crystal & space group & theory & cell volume per atom [Å3/atom] & expt. \\
\hline
PrOs$_{2}$Si$_{2}$ & I4/mmm & r2SCAN & 17.6 & volume 17.20 Å³/atom (diffraction) \\